{"formula": "Sc2Ni2Ga3", "sg": "C2/m", "xc": "r2SCAN", "imaginary part of the dielectric constant due to interband transitions at 0.5 eV": 57, "imaginary part of the dielectric constant due to interband transitions at 0.75 eV": 42, "imaginary part of the dielectric constant due to interband transitions at 1 eV": 37, "imaginary part of the dielectric constant due to interband transitions at 1.25 eV": 31, "imaginary part of the dielectric constant due to interband transitions at 1.5 eV": 20, "imaginary part of the dielectric constant due to interband transitions at 2 eV": 16}
{"formula": "CoPt12Cu3", "sg": "P4/mmm", "xc": "r2SCAN", "remark": "metallic, and in good metals electrons carry most of the heat", "B/G ratio": 2.92, "vl [km/s]": 4.38, "transverse sound velocity [km/s]": 2.12, "average acoustic velocity [km/s]": 2.38, "ΘD [K]": 292, "minimum lattice thermal conductivity κ_min [W/m·K]": 0.81}
{"formula": "tetragonal UFe2Ni", "sg": "P4/mmm", "xc": "r2SCAN", "real dielectric function ε1(633 nm)": 2.3, "ε″(633 nm)": 31}
{"formula": "orthorhombic gallium(III) selenide", "xc": "r²SCAN+rVV10", "bulk modulus B0 [GPa]": 38, "measured": "Ga2Se3 (Cc): bulk modulus = 51 GPa (powder, high-pressure X-ray diffraction)"}
{"formula": "orthorhombic LaNi2In5", "sg": "Immm", "xc": "r2SCAN", "electric field gradient Vzz at La [×10²¹ V/m²]": 9.15, "ηQ(La)": 0.17, "La quadrupolar coupling constant CQ (absolute value) [MHz]": 45.6, "highest pure quadrupole resonance frequency of lanthanum [MHz]": 9.74, "electric field gradient Vzz at Ni [×10²¹ V/m²]": 0.56, "ηQ(Ni)": 0.86}
{"formula": "tetragonal Ta5W4Al", "sg": "P4/mmm", "xc": "r2SCAN", "stiffness coefficient c11 [GPa]": 351, "stiffness coefficient c12 [GPa]": 185, "stiffness coefficient c13 [GPa]": 163, "stiffness coefficient c33 [GPa]": 371, "stiffness coefficient c44 [GPa]": 75.6, "stiffness coefficient c66 [GPa]": 84.4}
{"formula": "tetragonal Ca4GeSe5", "sg": "I4", "xc": "r²SCAN+rVV10", "stiffness coefficient c11 [GPa]": 115, "stiffness coefficient c12 [GPa]": 26.5, "stiffness coefficient c13 [GPa]": 15.8, "stiffness coefficient c33 [GPa]": 116, "stiffness coefficient c44 [GPa]": 24.3, "stiffness coefficient c66 [GPa]": 36.4}
{"formula": "orthorhombic manganese orthovanadate", "xc": "r²SCAN+U", "calculated direct band gap deformation potential ∂Eg,dir/∂ln V [eV]": 4.43, "fractional change in magnetic moment per fractional change in volume": 0.10, "bulk modulus B [GPa]": 112, "measured": "bulk modulus = 116 GPa (high-pressure XRD to 12 GPa)"}
{"formula": "rhombohedral PtBi2Te", "sg": "R-3m", "xc": "r²SCAN+rVV10", "average volume per atom [Å³/atom]": 27.3}
{"formula": "rhombohedral CaMg2Ag2Sn2", "sg": "R-3m", "xc": "r2SCAN", "4d orbital population per Ag atom (occupied states)": 9.8, "mean energy of the filled silver 4d states measured from the Fermi level [eV]": -5.38, "5s orbital population per Sn atom (occupied states)": 1.7, "mean energy of the filled tin 5s states measured from the Fermi level [eV]": -7.51, "5p orbital population per Sn atom (occupied states)": 4.0, "mean energy of the filled tin 5p states measured from the Fermi level [eV]": -2.34}
{"formula": "tetragonal MgRu2Sn", "sg": "P4/mmm", "xc": "r2SCAN", "Ru-4d N(EF) per eV per Ru atom": 1.59, "Sn-5s N(EF) per eV per Sn atom": 0.018, "Sn-5p N(EF) per eV per Sn atom": 0.17}
{"formula": "hexagonal SrPd3Pt2", "sg": "P6/mmm", "xc": "r2SCAN", "unscreened free-electron (Drude) plasma energy [eV]": 4.77, "minimum unscreened plasma energy over polarizations [eV]": 3.89, "lowest bulk plasmon energy [eV]": 7.58, "−ε′/ε″ (633 nm)": 0.39, "absorptance averaged over the solar spectrum in the opaque limit [%]": 35, "light transmittance τv of a 10 nm layer [%]": 23}
{"formula": "trigonal Na2LiIrH6", "sg": "P-3m1", "xc": "r²SCAN+SOC", "spin-orbit-induced spin splitting in the valence band [meV]": 0.00, "valence-band spin-splitting constant [eV Å]": 0.00, "conduction-electron spin splitting [meV]": 0.00, "spin-splitting parameter α of the conduction band [eV Å]": 0.00}
{"formula": "tetragonal Ti2NiRu", "sg": "P4/mmm", "xc": "r2SCAN", "Fermi-level density of states [per eV per atom]": 0.50}
{"formula": "trigonal ThAg2P2", "sg": "P-3m1", "xc": "r2SCAN", "calculated direct band gap [eV]": 1.53, "calculated E_gap with SO coupling [eV]": 1.20}
{"formula": "orthorhombic Sr4MgAg3", "sg": "Pmm2", "xc": "r2SCAN", "CIE 1976 lightness": 85, "CIE 1976 a* coordinate": 1, "b* (CIELAB color)": 2, "CIELAB chroma C*": 2}
{"formula": "Ba2In3Ga4Ge", "sg": "P-4m2", "xc": "r2SCAN", "small-sphere absorption in water over the 400–700 nm range [μm²/μm³]": 13, "small-sphere absorption in water over the 700–1350 nm range [μm²/μm³]": 4.3}
{"formula": "orthorhombic La2IrPdSi4", "sg": "Amm2", "xc": "r2SCAN", "imaginary part of the dielectric constant due to interband transitions at 0.5 eV": 47, "imaginary part of the dielectric constant due to interband transitions at 0.75 eV": 32, "imaginary part of the dielectric constant due to interband transitions at 1 eV": 23, "imaginary part of the dielectric constant due to interband transitions at 1.25 eV": 19, "imaginary part of the dielectric constant due to interband transitions at 1.5 eV": 15, "imaginary part of the dielectric constant due to interband transitions at 2 eV": 15}
{"formula": "rhombohedral rhenium trichloride", "sg": "R-3m", "xc": "r²SCAN+rVV10", "B/G ratio": 1.82, "vl [km/s]": 2.37, "transverse sound velocity [km/s]": 1.34, "average acoustic velocity [km/s]": 1.49, "ΘD [K]": 151, "minimum lattice thermal conductivity κ_min [W/m·K]": 0.32}
{"formula": "cubic rubidium silicide", "sg": "P-43n", "xc": "r2SCAN", "modulus of rigidity (G) [GPa]": 7.7, "Young modulus [GPa]": 19.9, "Poisson ratio (ν)": 0.29, "density [g cm⁻³]": 2.69, "bulk modulus B [GPa]": 15.6, "universal elastic anisotropy (AU)": 0.16}
{"formula": "chalcopyrite BeSnAs2", "sg": "I-42d", "xc": "r²SCAN shifted to the HSE06 gap", "calculated absorption onset energy minus bandgap [eV]": 0.44, "direct absorption edge (α = 10 μm⁻¹) [eV]": 2.41, "α_direct at λ = 589 nm [per μm]": 3.7, "ideal PCE at 0.5 μm absorber thickness (direct transitions only) [%]": 19.2}
{"formula": "tetragonal LaRh2Sn2", "sg": "P4/nmm", "xc": "r2SCAN", "ħω_p [eV]": 3.98, "√⟨v_F²⟩ [×10⁵ m/s]": 4.63, "ρλ [×10⁻¹⁶ Ω m²]": 15.1, "lowest Drude plasma frequency [eV]": 2.42, "maximum plasma frequency [eV]": 4.56, "best-axis ρλ [×10⁻¹⁶ Ω m²]": 11.5}
{"formula": "RuSi2", "sg": "Cmce", "xc": "r2SCAN", "splitting of the top two valence bands [eV]": 0.33}
{"formula": "monoclinic V2W3Mo", "sg": "C2/m", "xc": "r2SCAN", "closest V–V contact distance [angstrom]": 2.63, "V–Mo nearest-neighbor distance [angstrom]": 2.65, "V–W nearest-neighbor distance [angstrom]": 2.66, "W–Mo nearest-neighbor distance [angstrom]": 2.69}
{"formula": "VF4", "sg": "Cmmm", "xc": "r²SCAN+U+rVV10", "total magnetic moment per atom [Bohr magnetons per atom]": 0.20}
{"formula": "monoclinic La4RhSi", "sg": "C2/c", "xc": "r2SCAN", "Fermi-level density of states [per eV per atom]": 0.74}
{"formula": "Rb2PmHoS4", "sg": "P2/m", "xc": "r²SCAN+rVV10", "remark": "4f levels left out", "energy above hull (E_hull) [meV atom⁻¹]": 5, "density [g cm⁻³]": 4.58}
{"formula": "tetragonal CsKU2O7", "sg": "P4/mmm", "xc": "r2SCAN", "splitting of the top two valence bands [eV]": 0.24}
{"formula": "orthorhombic Rb2FeTe2", "sg": "Ibam", "xc": "r²SCAN+rVV10", "average volume per atom [Å³/atom]": 37.4}
{"formula": "hexagonal Y3Mg3PtCuAl", "sg": "P-6", "xc": "r2SCAN", "modulus of rigidity (G) [GPa]": 29.6, "Young modulus [GPa]": 77.4, "Poisson ratio (ν)": 0.31, "density [g cm⁻³]": 5.19, "bulk modulus B [GPa]": 66.8, "universal elastic anisotropy (AU)": 1.4}
{"formula": "triclinic Li2GaVO4", "sg": "P-1", "xc": "r²SCAN+U", "energy above hull (E_hull) [meV atom⁻¹]": 33, "density [g cm⁻³]": 4.61}
{"formula": "orthorhombic Y3Zn3Si", "sg": "Imm2", "xc": "r2SCAN", "calculated Eg [eV]": 0.00}